Q: What does hybrid DFT (HSE06) give for trigonal thulium oxysulfide [P-3m1]?
A: The largest principal value of the lattice thermal conductivity tensor at room temperature (HSE06, phonon BTE) is 16.64 W m⁻¹ K⁻¹.

Q: What does hybrid DFT (HSE06) give for tetragonal zinc manganese telluride (ZnMnTe2) [P-4m2] (temperature: 300) (remark: without scattering by spins)?
A: The largest principal value of the lattice thermal conductivity tensor at room temperature (HSE06, phonon BTE) is 11.43 W m⁻¹ K⁻¹, the directionally averaged lattice thermal conductivity κL of the isotopically pure crystal at room temperature from the HSE06 phonon BTE is 11.40 W m⁻¹ K⁻¹, the phonon thermal conductivity along a at room temperature from the BTE with HSE06 force constants is 11.43 W m⁻¹ K⁻¹, the bb component of the lattice thermal conductivity tensor at room temperature (BTE with HSE06 force constants) is 11.43 W m⁻¹ K⁻¹ and the lattice thermal cond. κ_latt ∥ c (T = 300 K, HSE06, Boltzmann eq.) is 10.60 W m⁻¹ K⁻¹.

Q: What does hybrid DFT (HSE06) give for clinopyroxene MgGeO3 [C2/c]?
A: The largest principal value of the lattice thermal conductivity tensor at room temperature (HSE06, phonon BTE) is 15.49 W m⁻¹ K⁻¹.

Task: estimate the hybrid DFT (HSE06) result for Ga3AlO6 [R-3].
Answer: largest principal value of the lattice thermal conductivity tensor at room temperature (HSE06, phonon BTE) 14.15 W m⁻¹ K⁻¹

Q: What does hybrid DFT (HSE06) give for Ta3N5 [Cmcm]?
A: The largest principal value of the lattice thermal conductivity tensor at room temperature (HSE06, phonon BTE) is 17.88 W m⁻¹ K⁻¹.

Task: estimate the hybrid DFT (HSE06) result for hexagonal Ba3Co(CN)3 [P63/m] (temperature: 300).
Answer: largest principal value of the lattice thermal conductivity tensor at room temperature (HSE06, phonon BTE) 3.41 W m⁻¹ K⁻¹, directionally averaged lattice thermal conductivity κL of the isotopically pure crystal at room temperature from the HSE06 phonon BTE 2.33 W m⁻¹ K⁻¹, proportion of heat-carrying phonon scattering due to 4-phonon interactions at room temperature (Peierls-Boltzmann equation, HSE06 hybrid functional) 19.0 %, phonon MFP at 50% of cumulative κL at room temperature from the HSE06 Boltzmann transport equation 32.6 nm, phonon thermal conductivity along a at room temperature from the BTE with HSE06 force constants 1.78 W m⁻¹ K⁻¹ and bb component of the lattice thermal conductivity tensor at room temperature (BTE with HSE06 force constants) 1.78 W m⁻¹ K⁻¹

Task: estimate the hybrid DFT (HSE06) result for In4AsP3 [I-42m] (temperature: 300).
Answer: largest principal value of the lattice thermal conductivity tensor at room temperature (HSE06, phonon BTE) 46.37 W m⁻¹ K⁻¹, directionally averaged lattice thermal conductivity κL of the isotopically pure crystal at room temperature from the HSE06 phonon BTE 46.20 W m⁻¹ K⁻¹, proportion of heat-carrying phonon scattering due to 4-phonon interactions at room temperature (Peierls-Boltzmann equation, HSE06 hybrid functional) 23.7 %, phonon MFP at 50% of cumulative κL at room temperature from the HSE06 Boltzmann transport equation 912.8 nm, phonon thermal conductivity along a at room temperature from the BTE with HSE06 force constants 46.37 W m⁻¹ K⁻¹ and bb component of the lattice thermal conductivity tensor at room temperature (BTE with HSE06 force constants) 46.37 W m⁻¹ K⁻¹

Q: What does hybrid DFT (HSE06) give for Li5YS4 [Immm] (temperature: 300)?
A: The largest principal value of the lattice thermal conductivity tensor at room temperature (HSE06, phonon BTE) is 6.16 W m⁻¹ K⁻¹, the directionally averaged lattice thermal conductivity κL of the isotopically pure crystal at room temperature from the HSE06 phonon BTE is 4.27 W m⁻¹ K⁻¹, the proportion of heat-carrying phonon scattering due to 4-phonon interactions at room temperature (Peierls-Boltzmann equation, HSE06 hybrid functional) is 8.1 %, the phonon MFP at 50% of cumulative κL at room temperature from the HSE06 Boltzmann transport equation is 20.8 nm, the phonon thermal conductivity along a at room temperature from the BTE with HSE06 force constants is 6.16 W m⁻¹ K⁻¹ and the bb component of the lattice thermal conductivity tensor at room temperature (BTE with HSE06 force constants) is 3.26 W m⁻¹ K⁻¹.

Task: estimate the hybrid DFT (HSE06) result for LaBi2O4I [P4/mmm] (temperature: 300).
Answer: largest principal value of the lattice thermal conductivity tensor at room temperature (HSE06, phonon BTE) 5.69 W m⁻¹ K⁻¹, directionally averaged lattice thermal conductivity κL of the isotopically pure crystal at room temperature from the HSE06 phonon BTE 4.14 W m⁻¹ K⁻¹, proportion of heat-carrying phonon scattering due to 4-phonon interactions at room temperature (Peierls-Boltzmann equation, HSE06 hybrid functional) 18.3 %, phonon MFP at 50% of cumulative κL at room temperature from the HSE06 Boltzmann transport equation 11.5 nm, phonon thermal conductivity along a at room temperature from the BTE with HSE06 force constants 5.69 W m⁻¹ K⁻¹ and bb component of the lattice thermal conductivity tensor at room temperature (BTE with HSE06 force constants) 5.69 W m⁻¹ K⁻¹

Q: What does hybrid DFT (HSE06) give for spinel zinc gallium oxide [Fd-3m]?
A: The largest principal value of the lattice thermal conductivity tensor at room temperature (HSE06, phonon BTE) is 23.32 W m⁻¹ K⁻¹.

Q: What does hybrid DFT (HSE06) give for Al4SiC4 [P63mc]?
A: The largest principal value of the lattice thermal conductivity tensor at room temperature (HSE06, phonon BTE) is 34.97 W m⁻¹ K⁻¹.

Task: estimate the hybrid DFT (HSE06) result for rhombohedral nickel scandium bromide (NiSc7Br12) [R-3] (temperature: 300) (remark: without scattering by spins, k-mesh untested).
Answer: largest principal value of the lattice thermal conductivity tensor at room temperature (HSE06, phonon BTE) 1.00 W m⁻¹ K⁻¹, directionally averaged lattice thermal conductivity κL of the isotopically pure crystal at room temperature from the HSE06 phonon BTE 0.86 W m⁻¹ K⁻¹, phonon thermal conductivity along a at room temperature from the BTE with HSE06 force constants 0.78 W m⁻¹ K⁻¹, bb component of the lattice thermal conductivity tensor at room temperature (BTE with HSE06 force constants) 0.78 W m⁻¹ K⁻¹ and lattice thermal cond. κ_latt ∥ c (T = 300 K, HSE06, Boltzmann eq.) 1.00 W m⁻¹ K⁻¹

Task: estimate the hybrid DFT (HSE06) result for tetragonal lithium calcium orthosilicate [I-42m] (temperature: 300).
Answer: largest principal value of the lattice thermal conductivity tensor at room temperature (HSE06, phonon BTE) 7.40 W m⁻¹ K⁻¹, directionally averaged lattice thermal conductivity κL of the isotopically pure crystal at room temperature from the HSE06 phonon BTE 6.63 W m⁻¹ K⁻¹, proportion of heat-carrying phonon scattering due to 4-phonon interactions at room temperature (Peierls-Boltzmann equation, HSE06 hybrid functional) 13.0 %, phonon MFP at 50% of cumulative κL at room temperature from the HSE06 Boltzmann transport equation 18.5 nm, phonon thermal conductivity along a at room temperature from the BTE with HSE06 force constants 7.40 W m⁻¹ K⁻¹ and bb component of the lattice thermal conductivity tensor at room temperature (BTE with HSE06 force constants) 7.40 W m⁻¹ K⁻¹

Task: estimate the hybrid DFT (HSE06) result for Zn2TaN3 [Cmc21].
Answer: largest principal value of the lattice thermal conductivity tensor at room temperature (HSE06, phonon BTE) 24.01 W m⁻¹ K⁻¹

Task: estimate the hybrid DFT (HSE06) result for CdZn4S5 [P3m1].
Answer: largest principal value of the lattice thermal conductivity tensor at room temperature (HSE06, phonon BTE) 14.20 W m⁻¹ K⁻¹

Task: estimate the hybrid DFT (HSE06) result for orthorhombic magnesium hydroxide fluoride [Pnma].
Answer: largest principal value of the lattice thermal conductivity tensor at room temperature (HSE06, phonon BTE) 12.90 W m⁻¹ K⁻¹

Q: What does hybrid DFT (HSE06) give for cubic barium hafnium tin oxide (Ba2HfSnO6) [Fm-3m] (temperature: 300)?
A: The largest principal value of the lattice thermal conductivity tensor at room temperature (HSE06, phonon BTE) is 8.34 W m⁻¹ K⁻¹, the directionally averaged lattice thermal conductivity κL of the isotopically pure crystal at room temperature from the HSE06 phonon BTE is 8.41 W m⁻¹ K⁻¹, the proportion of heat-carrying phonon scattering due to 4-phonon interactions at room temperature (Peierls-Boltzmann equation, HSE06 hybrid functional) is 13.2 %, the phonon MFP at 50% of cumulative κL at room temperature from the HSE06 Boltzmann transport equation is 16.2 nm, the phonon thermal conductivity along a at room temperature from the BTE with HSE06 force constants is 8.34 W m⁻¹ K⁻¹ and the bb component of the lattice thermal conductivity tensor at room temperature (BTE with HSE06 force constants) is 8.34 W m⁻¹ K⁻¹.

Q: What does hybrid DFT (HSE06) give for orthorhombic sodium lithium telluride (NaLiTe) [Pnma]?
A: The largest principal value of the lattice thermal conductivity tensor at room temperature (HSE06, phonon BTE) is 2.07 W m⁻¹ K⁻¹.

Measurements on ZnSnP2 (I-42d) find a thermal conductivity of 4.2 W/(m K) (polycrystal, 300 K, flash thermal diffusivity).
Task: estimate the hybrid DFT (HSE06) result for chalcopyrite zinc tin diphosphide [I-42d] (temperature: 300).
Answer: largest principal value of the lattice thermal conductivity tensor at room temperature (HSE06, phonon BTE) 38.90 W m⁻¹ K⁻¹, directionally averaged lattice thermal conductivity κL of the isotopically pure crystal at room temperature from the HSE06 phonon BTE 42.43 W m⁻¹ K⁻¹, proportion of heat-carrying phonon scattering due to 4-phonon interactions at room temperature (Peierls-Boltzmann equation, HSE06 hybrid functional) 12.9 %, phonon MFP at 50% of cumulative κL at room temperature from the HSE06 Boltzmann transport equation 432.8 nm, phonon thermal conductivity along a at room temperature from the BTE with HSE06 force constants 37.06 W m⁻¹ K⁻¹ and bb component of the lattice thermal conductivity tensor at room temperature (BTE with HSE06 force constants) 37.06 W m⁻¹ K⁻¹

Q: What does hybrid DFT (HSE06) give for hexagonal Sr3(BO3)As [P63/mmc]?
A: The largest principal value of the lattice thermal conductivity tensor at room temperature (HSE06, phonon BTE) is 2.62 W m⁻¹ K⁻¹.

Task: estimate the hybrid DFT (HSE06) result for kyawthuite (bismuth antimonate).
Answer: largest principal value of the lattice thermal conductivity tensor at room temperature (HSE06, phonon BTE) 10.61 W m⁻¹ K⁻¹

Q: What does hybrid DFT (HSE06) give for RbAgHfTe3 [P21/m]?
A: The largest principal value of the lattice thermal conductivity tensor at room temperature (HSE06, phonon BTE) is 1.32 W m⁻¹ K⁻¹ and the κL enhancement of the isotopically pure crystal over natural abundance at room temperature in HSE06 is 0.24 %.

Q: What does hybrid DFT (HSE06) give for hexagonal cadmium monosulfide [P63mc]?
A: The largest principal value of the lattice thermal conductivity tensor at room temperature (HSE06, phonon BTE) is 13.15 W m⁻¹ K⁻¹.

Task: estimate the hybrid DFT (HSE06) result for triclinic silver chromium fluoride (AgCrF6) [P-1] (temperature: 300) (remark: without scattering by spins).
Answer: largest principal value of the lattice thermal conductivity tensor at room temperature (HSE06, phonon BTE) 3.07 W m⁻¹ K⁻¹, directionally averaged lattice thermal conductivity κL of the isotopically pure crystal at room temperature from the HSE06 phonon BTE 1.98 W m⁻¹ K⁻¹, phonon thermal conductivity along a at room temperature from the BTE with HSE06 force constants 1.93 W m⁻¹ K⁻¹, bb component of the lattice thermal conductivity tensor at room temperature (BTE with HSE06 force constants) 1.57 W m⁻¹ K⁻¹ and lattice thermal cond. κ_latt ∥ c (T = 300 K, HSE06, Boltzmann eq.) 3.07 W m⁻¹ K⁻¹